First-principles data

At the hybrid DFT (HSE06) level, YAuTe2 (Pnnm) shows a calculated Eg^dir of 2.01 eV. At the DFT (r2SCAN) level, Pb2ZnWO6 (R3) shows an E_f of -1.8 eV/atom. At the DFT (r2SCAN) level, BeC₂Li₂O₆ (#146) shows a mass per unit volume of 2.22 g cm⁻³ and a cohesion energy of 5.48 eV/atom. According to r2SCAN+rVV10, CdGaInS₄ (#160) has a compression modulus of 41 GPa. According to DFT (r2SCAN), B₂Ir₈Lu₅Os₃ (#38) (nonmagnetic calculation) has an E_f of -0.7 eV/atom. According to DFT (r2SCAN), Cs₂GaTe₄Tl (#121) has an average volume per atom of 40 Å³/atom. According to r2SCAN+U, CrF₃MoO₃ (#146) has an average volume per atom of 13 Å³/atom. At the DFT (PBE) level, N₄Zr₃ (#12) shows an average volume per atom of 14 Å³/atom. Experiment gives N4Zr3 (I-43d) a volume of 10.94 Å³/atom (diffraction).